Simulation summary

MnAgP2S6 (C2) | r2SCAN+rVV10 | pressure coefficient dω/dp of the highest optical phonon: 3.9 cm-1/GPa | γ_i of the highest-frequency mode: 0.17 | minimum mode Grüneisen parameter for frequencies at or above 50 cm-1: 0.1 | bulk modulus of elasticity: 25 GPa
In2PdCa (Cmcm) | r²SCAN | pressure coefficient dω/dp of the highest optical phonon: 6.2 cm-1/GPa | γ_i of the highest-frequency mode: 2.13 | minimum mode Grüneisen parameter for frequencies at or above 50 cm-1: 1.1 | bulk modulus of elasticity: 66 GPa
η-Fe3Nb3N (Fd-3m) | r²SCAN | pressure coefficient dω/dp of the highest optical phonon: 3.8 cm-1/GPa | γ_i of the highest-frequency mode: 1.44 | minimum mode Grüneisen parameter for frequencies at or above 50 cm-1: 0.8 | bulk modulus of elasticity: 216 GPa
RuB (P-6m2) | r²SCAN | pressure coefficient dω/dp of the highest optical phonon: 2.9 cm-1/GPa | γ_i of the highest-frequency mode: 1.70 | minimum mode Grüneisen parameter for frequencies at or above 50 cm-1: 1.7 | bulk modulus of elasticity: 322 GPa [lab value: bulk modulus 261 GPa (powder)]
LiGaSi (F-43m) | r²SCAN | pressure coefficient dω/dp of the highest optical phonon: 7.2 cm-1/GPa | γ_i of the highest-frequency mode: 1.44 | minimum mode Grüneisen parameter for frequencies at or above 50 cm-1: 1.26 | bulk modulus of elasticity: 66 GPa
WO(P2O7) (C2/m) | r2SCAN+rVV10 | pressure coefficient dω/dp of the highest optical phonon: 1.9 cm-1/GPa | γ_i of the highest-frequency mode: 0.04 | minimum mode Grüneisen parameter for frequencies at or above 50 cm-1: -0.1 | bulk modulus of elasticity: 29 GPa
Al20Cr2Ca (Fd-3m) | r²SCAN | pressure coefficient dω/dp of the highest optical phonon: 7.3 cm-1/GPa | γ_i of the highest-frequency mode: 1.54 | minimum mode Grüneisen parameter for frequencies at or above 50 cm-1: 0.7 | bulk modulus of elasticity: 88 GPa
CsErZnSe3 (Cmcm) | r2SCAN+rVV10 | pressure coefficient dω/dp of the highest optical phonon: 3.1 cm-1/GPa | γ_i of the highest-frequency mode: 0.38 | minimum mode Grüneisen parameter for frequencies at or above 50 cm-1: 0.38 | bulk modulus of elasticity: 29 GPa
LiRuIn2 (Fm-3m) | r²SCAN | pressure coefficient dω/dp of the highest optical phonon: 4.9 cm-1/GPa | γ_i of the highest-frequency mode: 1.54 | minimum mode Grüneisen parameter for frequencies at or above 50 cm-1: 1.54 | bulk modulus of elasticity: 107 GPa
Ti3NiS6 (P-31c) | r²SCAN | pressure coefficient dω/dp of the highest optical phonon: 5.0 cm-1/GPa | γ_i of the highest-frequency mode: 0.84 | minimum mode Grüneisen parameter for frequencies at or above 50 cm-1: 0.75 | bulk modulus of elasticity: 68 GPa
BiMg2O6P (Pnma) | r²SCAN | pressure coefficient dω/dp of the highest optical phonon: 5.1 cm-1/GPa | γ_i of the highest-frequency mode: 0.42 | minimum mode Grüneisen parameter for frequencies at or above 50 cm-1: -4.2 | bulk modulus of elasticity: 95 GPa
Heusler GaFeCo2 | r²SCAN | pressure coefficient dω/dp of the highest optical phonon: 2.5 cm-1/GPa | γ_i of the highest-frequency mode: 1.92 | minimum mode Grüneisen parameter for frequencies at or above 50 cm-1: 1.92 | bulk modulus of elasticity: 201 GPa
MoMg2O4 (P4_122) | r2SCAN+U | pressure coefficient dω/dp of the highest optical phonon: 4.3 cm-1/GPa | γ_i of the highest-frequency mode: 0.93 | minimum mode Grüneisen parameter for frequencies at or above 50 cm-1: -1.01 | bulk modulus of elasticity: 151 GPa
In14Co7Zr9 (Fm-3m) | r²SCAN | pressure coefficient dω/dp of the highest optical phonon: 2.1 cm-1/GPa | γ_i of the highest-frequency mode: 0.97 | minimum mode Grüneisen parameter for frequencies at or above 50 cm-1: 0.97 | bulk modulus of elasticity: 106 GPa
TlPt5Si (P4/mmm) | r²SCAN | pressure coefficient dω/dp of the highest optical phonon: 3.3 cm-1/GPa | γ_i of the highest-frequency mode: 1.83 | minimum mode Grüneisen parameter for frequencies at or above 50 cm-1: 1.83 | bulk modulus of elasticity: 206 GPa
CuMnCrS4 (Imma) | r²SCAN | pressure coefficient dω/dp of the highest optical phonon: 7.1 cm-1/GPa | γ_i of the highest-frequency mode: 1.69 | minimum mode Grüneisen parameter for frequencies at or above 50 cm-1: 0.1 | bulk modulus of elasticity: 93 GPa
Ni2NbSn (Fm-3m) | r²SCAN | pressure coefficient dω/dp of the highest optical phonon: 2.0 cm-1/GPa | γ_i of the highest-frequency mode: 2.02 | minimum mode Grüneisen parameter for frequencies at or above 50 cm-1: 2.02 | bulk modulus of elasticity: 188 GPa
CuC2S2O6F6 (P-1) | r2SCAN+rVV10 | pressure coefficient dω/dp of the highest optical phonon: 1.8 cm-1/GPa | γ_i of the highest-frequency mode: 0.03 | minimum mode Grüneisen parameter for frequencies at or above 50 cm-1: -0.01 | bulk modulus of elasticity: 20 GPa
Y2SrO4 (Cmcm) | r²SCAN | pressure coefficient dω/dp of the highest optical phonon: 6.2 cm-1/GPa | γ_i of the highest-frequency mode: 1.32 | minimum mode Grüneisen parameter for frequencies at or above 50 cm-1: 0.72 | bulk modulus of elasticity: 128 GPa
Zr2CS MAX phase | r²SCAN | pressure coefficient dω/dp of the highest optical phonon: 4.6 cm-1/GPa | γ_i of the highest-frequency mode: 1.41 | minimum mode Grüneisen parameter for frequencies at or above 50 cm-1: 0.87 | bulk modulus of elasticity: 173 GPa [lab value: bulk modulus 186 GPa (MAX phase)]
AsPO4 (Pnma) | r2SCAN+rVV10 | pressure coefficient dω/dp of the highest optical phonon: 0.5 cm-1/GPa | γ_i of the highest-frequency mode: 0.01 | minimum mode Grüneisen parameter for frequencies at or above 50 cm-1: -0.2 | bulk modulus of elasticity: 33 GPa
AlCrSe3 (Pnma) | r²SCAN | pressure coefficient dω/dp of the highest optical phonon: 5.6 cm-1/GPa | γ_i of the highest-frequency mode: 0.49 | minimum mode Grüneisen parameter for frequencies at or above 50 cm-1: -0.2 | bulk modulus of elasticity: 36 GPa
LaPdSb2 (P4/nmm) | r2SCAN+rVV10 | pressure coefficient dω/dp of the highest optical phonon: 2.7 cm-1/GPa | γ_i of the highest-frequency mode: 1.13 | minimum mode Grüneisen parameter for frequencies at or above 50 cm-1: 0.6 | bulk modulus of elasticity: 71 GPa
rock-salt VN | r²SCAN (remark: In frozen waves, with the same functional and other k-points, the mode nearest to the one at 429 cm⁻¹ lies at 456, so that frequency is doubtful) | pressure coefficient dω/dp of the highest optical phonon: 3.2 cm-1/GPa | γ_i of the highest-frequency mode: 1.98 | minimum mode Grüneisen parameter for frequencies at or above 50 cm-1: 1.98 | bulk modulus of elasticity: 270 GPa [lab value: VN (B1, Fm-3m): bulk modulus 268 GPa (film on MgO substrate)]
V3Ba2O9 (P2_1) | r2SCAN+U | pressure coefficient dω/dp of the highest optical phonon: 4.3 cm-1/GPa | γ_i of the highest-frequency mode: 0.23 | bulk modulus of elasticity: 49 GPa
Nd5Ge3C (P6_3/mcm) | r²SCAN | pressure coefficient dω/dp of the highest optical phonon: 6.8 cm-1/GPa | γ_i of the highest-frequency mode: 0.96 | minimum mode Grüneisen parameter for frequencies at or above 50 cm-1: -0.2 | bulk modulus of elasticity: 71 GPa
Au2Sr3 (R-3) | r²SCAN | pressure coefficient dω/dp of the highest optical phonon: 3.7 cm-1/GPa | γ_i of the highest-frequency mode: 0.80 | minimum mode Grüneisen parameter for frequencies at or above 50 cm-1: 0.5 | bulk modulus of elasticity: 29 GPa
In2SrP2 (P6_3/mmc) | r2SCAN+rVV10 | pressure coefficient dω/dp of the highest optical phonon: 5.2 cm-1/GPa | γ_i of the highest-frequency mode: 1.06 | minimum mode Grüneisen parameter for frequencies at or above 50 cm-1: 0.6 | bulk modulus of elasticity: 59 GPa
AlFe (P4/mmm) | r²SCAN | pressure coefficient dω/dp of the highest optical phonon: 4.8 cm-1/GPa | γ_i of the highest-frequency mode: 1.44 | minimum mode Grüneisen parameter for frequencies at or above 50 cm-1: 1.44 | bulk modulus of elasticity: 103 GPa [lab value: AlFe (Pm-3m): bulk modulus 152 GPa]
TaTe4 (P4/mcc) | r2SCAN+rVV10 | pressure coefficient dω/dp of the highest optical phonon: 2.3 cm-1/GPa | γ_i of the highest-frequency mode: 0.55 | minimum mode Grüneisen parameter for frequencies at or above 50 cm-1: -0.6 | bulk modulus of elasticity: 42 GPa
YRh2B2C (I4/mmm) | r²SCAN | pressure coefficient dω/dp of the highest optical phonon: 7.4 cm-1/GPa | γ_i of the highest-frequency mode: 1.24 | minimum mode Grüneisen parameter for frequencies at or above 50 cm-1: 1.24 | bulk modulus of elasticity: 214 GPa
ScFeGe (P-62m) | r²SCAN | pressure coefficient dω/dp of the highest optical phonon: 3.4 cm-1/GPa | γ_i of the highest-frequency mode: 1.28 | minimum mode Grüneisen parameter for frequencies at or above 50 cm-1: 1.0 | bulk modulus of elasticity: 110 GPa